{"compound": "MnCoPtNi", "system": "(110)-oriented film, thickness: approx. 8 Å, indexing: ordered cell, substitution: W for outermost Mn", "method": "DFT (PBE)", "work function φ [eV]": 5.1}
{"compound": "(11-20) trigonal Ge3C surface", "space_group": "P3m1, No. 156", "system": "5.3 Å thin film", "method": "DFT-LDA", "work function φ [eV]": 5.0}
{"compound": "Cu2InAl3", "space_group": "Fmm2", "system": "(110) surface, 8.8 Å film", "method": "PW91", "work function φ [eV]": 4.0}
{"compound": "TiSTe", "system": "sheet", "method": "DFT-LDA", "remark": "doubtful", "work function φ [eV]": 5.3}
{"compound": "HfPtGe2", "space_group": "Pmn21", "system": "(100) surface, 7.6 Å film", "method": "DFT-LDA", "work function φ [eV]": 4.5}
{"compound": "monoclinic In2Al2Se3Te3", "space_group": "Pm, No. 6", "system": "2D form, 1-layer", "method": "PBE+D4", "remark": "doubtful", "work function φ [eV]": 5.0}
{"compound": "nickel subsulfide", "system": "(10-11)-oriented film, film thickness ~8 Å", "method": "DFT (PBE)", "work function φ [eV]": 4.6}
{"compound": "TaN", "system": "(10-10) film, about 8 Å thick, with W for the outermost Ta", "method": "DFT (PBEsol)", "work function φ [eV]": 4.6}
{"compound": "(100) tetragonal Ca4P2O surface", "space_group": "I4/mmm, No. 139", "system": "6.7 Å thin film", "method": "PBE+D4", "work function φ [eV]": 3.1}
{"compound": "LaAuAl3", "space_group": "I4mm", "system": "(100) surface, 4.4 Å film", "method": "DFT (PBEsol)", "work function φ [eV]": 4.2}
{"compound": "(110) B2 nickel monoaluminide surface", "system": "8.1 Å thin film", "method": "DFT (PBEsol)", "work function φ [eV]": 4.8, "measured": "work function = 4.81 eV (CsCl structure (B2), (110) face, photoemission low-energy cutoff)"}
{"compound": "(0001) rhombohedral gallium phosphide surface", "space_group": "R-3m, No. 166", "system": "19.3 Å thin film", "method": "DFT (PBE)", "work function φ [eV]": 4.5, "measured": "GaP (F-43m): work function = 4.8 eV"}
{"compound": "(100) rutile tungsten dioxide surface", "space_group": "P42/mnm, No. 136", "system": "10.0 Å thin film", "method": "r2SCAN meta-GGA", "work function φ [eV]": 5.9, "measured": "WO2 (P21/c): work function = 4.95 eV"}
{"compound": "MgPt2Al", "system": "(001) film, about 10 Å thick (on the ordered crystal's own axes)", "method": "r2SCAN meta-GGA", "work function φ [eV]": 4.0}
{"compound": "(010) orthorhombic ZrTiNbN3 surface", "space_group": "Imm2, No. 44", "system": "8.8 Å thin film", "method": "r2SCAN meta-GGA", "work function φ [eV]": 2.6}
{"compound": "tetragonal CuSnS2", "space_group": "P4mm, No. 99", "system": "2D form, 3-layer-thick film", "method": "DFT-LDA", "remark": "doubtful", "work function φ [eV]": 5.8}